Benchmark for BaGd2Mn2O7 (P42/mnm)

Volume
- calculated, r²SCAN+U: 12.86 Å³/atom
- calculated, r²SCAN: 12.75 Å³/atom
- expt.: 13.17 Å³/atom (diffraction)